Computed values

* rhombohedral Sn<sub>2</sub>GeSi<sub>2</sub> in R-3m, -1.6% biaxial strain in the (0001) plane: DFT-PBEsol (remark: without LO-TO splitting) highest Γ-point phonon frequency 414 cm-1
* tetragonal VAg<sub>2</sub>KO<sub>4</sub> in I-42m: DFT-PBEsol average volume per atom 14.8 Å³ per atom
* SrGa2P2 in R-3m: PBEsol+D3(BJ) theoretical energy gap 0.00 eV
* rock-salt ZnO in Fm-3m, +1.5% biaxial strain in the (110) plane: DD-RSH-CAM theoretical energy gap 3.50 eV [experiment: unstrained ZnO (P63mc): band gap 3.4 eV]